Computed values

With r²SCAN+U, we obtain for Sr<sub>3</sub>Ti<sub>6</sub>Ta<sub>2</sub>O<sub>21</sub> (space group P6<sub>3</sub>/mcm) a volume of 12.4 Å³ per atom.
With r2SCAN, we obtain for CuZn<sub>2</sub>AlSe<sub>4</sub> (space group I-42m) an energy of formation of -0.80 eV per atom.
Calculations on SrYSi<sub>4</sub>N<sub>7</sub> (space group P6<sub>3</sub>mc) with r2SCAN yield a net moment of 0.00 μB per atom.
With r²SCAN+rVV10, we obtain for a (100) slab of (HI)(I<sub>2</sub>) (space group P-1) a surface energy of 0.17 J/m².
Calculations on KZrS<sub>2</sub> (space group R-3m) with derived from the RPA on the volume (on r²SCAN's orbitals) yield a density by the RPA of 3.65 g/cm³.
With r2SCAN, we obtain for a Zr<sub>3</sub>Mn<sub>2</sub>Ga<sub>6</sub>(011) slab (space group Pmmn) a surface energy of 1.53 J/m².
With HSE06, we obtain for Ti<sub>2</sub>Sn<sub>3</sub>O<sub>10</sub> (space group P-42<sub>1</sub>m) a theoretical band gap of 3.46 eV.
Calculations on Mn<sub>2</sub>Co<sub>3</sub>Al (space group Cmmm) with r2SCAN yield a volume of 11.4 Å³ per atom.
Calculations on the (10-11) surface of Nb5Si3 (space group P63/mcm) with r2SCAN yield a surface energy of 2.35 J/m².
Calculations on LiZrVO<sub>4</sub> (space group Imma) with r²SCAN+U+rVV10 yield a net moment of 0.00 μB per atom.
With r²SCAN+U, we obtain for RbMnF<sub>4</sub>·H<sub>2</sub>O (space group C2/c) a volume of 12.7 Å³ per atom. Experiment gives it a volume of 12.57 Å³/atom (diffraction).
Calculations on K<sub>2</sub>NaAlF<sub>6</sub> (space group Fm-3m) with G₀W₀@r²SCAN yield a theoretical least direct gap by G0W0 with spin-orbit coupling of 12.38 eV and a theoretical excess of the least direct gap over the band gap by G0W0 with spin-orbit coupling of 0.00 eV.